Calculated properties

Crystal  Theory  Computed VBM–CBM gap [eV]  observed
InTe-I  r2SCAN meta-GGA  0.19  band gap = 0.22 eV (polycrystal, optical absorption)